Formula & Symmetry & Case & Method & Result & expt. \\
\hline
NiPdPtFe & Pmm2, no. 25 & - & DFT (PBEsol) & unit-cell edge length a 3.767 Å; lattice constant b 3.773 Å; lattice constant c 11.03 Å; crystallographic density D$_{x}$ 13.21 g/cm^3; nearest-neighbor distance averaged over all atoms 2.598 Å; shortest center-to-vertex distance in the Ni coordination polyhedron 2.548 Å & - \\
AlMg$_{2}$NaSeS$_{3}$ & Cm, no. 8 & -1% equibiaxial strain in (010) & HSE06 hybrid DFT & unit-cell edge length a 8.417 Å; lattice constant b 8.664 Å; lattice constant c 6.569 Å; crystallographic density D$_{x}$ 2.435 g/cm^3; nearest-neighbor distance averaged over all atoms 2.374 Å; shortest center-to-vertex distance in the Se coordination polyhedron 2.374 Å & - \\
CrRu2Ir6 & C2/m & - & r2SCAN meta-GGA & unit-cell edge length a 14.05 Å; lattice constant b 2.707 Å; lattice constant c 6.717 Å; crystallographic density D$_{x}$ 18.84 g/cm^3; nearest-neighbor distance averaged over all atoms 2.633 Å; conventional unit-cell parameter β 103.8 deg & - \\
Pd$_{6}$MnTa & P4/mmm, no. 123 & at a pressure of 15 GPa & DFT (PBEsol) & unit-cell edge length a 3.810 Å; lattice constant c 7.595 Å; crystallographic density D$_{x}$ 13.17 g/cm^3; nearest-neighbor distance averaged over all atoms 2.687 Å; shortest center-to-vertex distance in the Mn coordination polyhedron 2.694 Å; longest Mn bond length in the first coordination shell 2.694 Å & - \\
In$_{3}$Sc$_{4}$N$_{7}$ & I4/mmm, no. 139 & -0.5% equibiaxial strain in (001) & r2SCAN meta-GGA & unit-cell edge length a 3.219 Å; lattice constant c 32.26 Å; crystallographic density D$_{x}$ 6.184 g/cm^3; nearest-neighbor distance averaged over all atoms 2.241 Å; shortest center-to-vertex distance in the Sc coordination polyhedron 2.215 Å; longest Sc bond length in the first coordination shell 2.311 Å & - \\
PtNi$_{2}$Ti & P4/mmm, no. 123 & +1.5% equibiaxial strain in (001) & r2SCAN meta-GGA & unit-cell edge length a 3.766 Å; lattice constant c 3.636 Å; crystallographic density D$_{x}$ 11.60 g/cm^3; nearest-neighbor distance averaged over all atoms 2.618 Å; shortest center-to-vertex distance in the Ti coordination polyhedron 2.618 Å; longest Ti bond length in the first coordination shell 2.663 Å & - \\
Ti2AlN & P63/mmc & - & r2SCAN meta-GGA & unit-cell edge length a 2.981 Å; lattice constant c 13.61 Å; crystallographic density D$_{x}$ 4.334 g/cm^3; nearest-neighbor distance averaged over all atoms 2.266 Å; shortest center-to-vertex distance in the Ti coordination polyhedron 2.081 Å; longest Ti bond length in the first coordination shell 2.081 Å & a = 2.98, c = 13.61 Å (MAX phase), density 4.29 g/cm³ (H phase, from X-ray lattice parameters) \\
Ti$_{2}$Sc$_{2}$O$_{7}$ & Fd-3m, no. 227 & at a pressure of 4 GPa & HSE06 hybrid DFT & unit-cell edge length a 9.730 Å; crystallographic density D$_{x}$ 4.293 g/cm^3; nearest-neighbor distance averaged over all atoms 1.969 Å; shortest center-to-vertex distance in the Sc coordination polyhedron 2.107 Å; longest Sc bond length in the first coordination shell 2.338 Å; dilatation ΔV/V -1.786 % & - \\
AlNi$_{2}$PtSc$_{4}$ & R-3m, no. 166 & -1.5% equibiaxial strain in (0001) & r2SCAN meta-GGA & unit-cell edge length a 4.504 Å; lattice constant c 23.15 Å; crystallographic density D$_{x}$ 6.362 g/cm^3; nearest-neighbor distance averaged over all atoms 2.719 Å; shortest center-to-vertex distance in the Sc coordination polyhedron 2.661 Å; longest Sc bond length in the first coordination shell 3.215 Å & - \\
LiNbO3-type ZnGeO3 & R3c & at 1.5 GPa & HSE06 hybrid DFT & unit-cell edge length a 5.009 Å; lattice constant c 13.02 Å; crystallographic density D$_{x}$ 6.551 g/cm^3; nearest-neighbor distance averaged over all atoms 1.888 Å; shortest center-to-vertex distance in the Zn coordination polyhedron 1.981 Å; longest Zn bond length in the first coordination shell 1.981 Å & - \\
Hf2SiGe & Fm-3m & at 12 GPa & r2SCAN meta-GGA & unit-cell edge length a 6.426 Å; crystallographic density D$_{x}$ 11.46 g/cm^3; nearest-neighbor distance averaged over all atoms 2.783 Å; average Hf-site bond length (8 nearest neighbors) 2.783 Å & - \\
In$_{2}$S$_{2}$Te & Immm, no. 71 & - & r2SCAN meta-GGA & unit-cell edge length a 3.916 Å; lattice constant b 5.405 Å; lattice constant c 12.94 Å; crystallographic density D$_{x}$ 5.110 g/cm^3; nearest-neighbor distance averaged over all atoms 2.661 Å & - \\
NbTaSi$_{3}$C$_{5}$ & P3m1, no. 156 & - & r2SCAN meta-GGA & unit-cell edge length a 3.186 Å; lattice constant c 13.56 Å; crystallographic density D$_{x}$ 5.823 g/cm^3; nearest-neighbor distance averaged over all atoms 1.940 Å; shortest center-to-vertex distance in the C coordination polyhedron 1.894 Å; longest C bond length in the first coordination shell 2.150 Å & - \\
NbW5Mo & Fmm2 & +2.25% biaxial strain in the (001) plane & r2SCAN meta-GGA & unit-cell edge length a 3.249 Å; lattice constant b 4.599 Å; lattice constant c 30.97 Å; crystallographic density D$_{x}$ 15.90 g/cm^3; nearest-neighbor distance averaged over all atoms 2.731 Å; shortest center-to-vertex distance in the W coordination polyhedron 2.714 Å & - \\
Na2InBiI6 & R3 & +1% biaxial strain in the (0001) plane & HSE06 hybrid DFT & unit-cell edge length a 8.199 Å; lattice constant c 22.21 Å; crystallographic density D$_{x}$ 4.358 g/cm^3; nearest-neighbor distance averaged over all atoms 3.158 Å; shortest center-to-vertex distance in the In coordination polyhedron 3.430 Å; longest In bond length in the first coordination shell 3.499 Å & - \\
calcium magnesium oxide & Pmmn, no. 59 & - & HSE06 hybrid DFT & unit-cell edge length a 3.148 Å; lattice constant b 4.605 Å; lattice constant c 6.402 Å; crystallographic density D$_{x}$ 3.449 g/cm^3; nearest-neighbor distance averaged over all atoms 2.173 Å & - \\
In2AlN2As & P3m1 & - & r2SCAN meta-GGA & unit-cell edge length a 3.648 Å; lattice constant c 18.24 Å; crystallographic density D$_{x}$ 5.682 g/cm^3; nearest-neighbor distance averaged over all atoms 2.118 Å; shortest center-to-vertex distance in the As coordination polyhedron 2.341 Å; longest As bond length in the first coordination shell 2.673 Å & - \\
Hf$_{3}$SSe$_{3}$Te$_{2}$ & Cm, no. 8 & - & r2SCAN+D3(BJ) & unit-cell edge length a 14.26 Å; lattice constant b 3.805 Å; lattice constant c 9.314 Å; crystallographic density D$_{x}$ 7.311 g/cm^3; nearest-neighbor distance averaged over all atoms 2.660 Å; conventional unit-cell parameter β 107.8 deg & - \\
ScB$_{3}$N$_{4}$ & P-43m, no. 215 & P-42m ordered phase & HSE06 hybrid DFT & unit-cell edge length a 3.957 Å; crystallographic density D$_{x}$ 3.576 g/cm^3; nearest-neighbor distance averaged over all atoms 1.689 Å & - \\
tetragonal Mo2B & I4/mcm & -0.5% biaxial strain in the (001) plane & r2SCAN meta-GGA & unit-cell edge length a 5.519 Å; lattice constant c 4.774 Å; crystallographic density D$_{x}$ 9.261 g/cm^3; nearest-neighbor distance averaged over all atoms 2.372 Å; shortest center-to-vertex distance in the Mo coordination polyhedron 2.372 Å; longest Mo bond length in the first coordination shell 3.034 Å & unstrained Mo2B (I4/mcm): a = 5.543, c = 4.735 Å (experimental value quoted from Kiessling); unstrained Mo2B (I4/mcm): density 9.31 g/cm³ (X-ray density) \\
ScIn$_{3}$O$_{6}$ & R-3, no. 148 & - & r2SCAN meta-GGA & unit-cell edge length a 9.125 Å; lattice constant c 10.75 Å; crystallographic density D$_{x}$ 6.237 g/cm^3; nearest-neighbor distance averaged over all atoms 2.112 Å; shortest center-to-vertex distance in the In coordination polyhedron 2.126 Å; longest In bond length in the first coordination shell 2.273 Å & - \\
HgCd$_{2}$S$_{2}$Te & Cm, no. 8 & at a pressure of 3 GPa & HSE06 hybrid DFT & unit-cell edge length a 14.13 Å; lattice constant b 4.259 Å; lattice constant c 5.989 Å; crystallographic density D$_{x}$ 6.279 g/cm^3; nearest-neighbor distance averaged over all atoms 2.558 Å; shortest center-to-vertex distance in the Hg coordination polyhedron 2.538 Å & - \\
ZnPtRhHf & I-4m2, no. 119 & - & r2SCAN meta-GGA & unit-cell edge length a 4.146 Å; lattice constant c 7.217 Å; crystallographic density D$_{x}$ 14.51 g/cm^3; nearest-neighbor distance averaged over all atoms 2.748 Å & - \\
ordered Mg$_{0.5}$Cd$_{0.5}$Te & Amm2, no. 38 & [010] axis strained uniaxially by +1% & HSE06 hybrid DFT & unit-cell edge length a 4.654 Å; lattice constant b 9.415 Å; lattice constant c 12.92 Å; crystallographic density D$_{x}$ 4.597 g/cm^3; nearest-neighbor distance averaged over all atoms 2.816 Å; shortest center-to-vertex distance in the Te coordination polyhedron 2.801 Å & - \\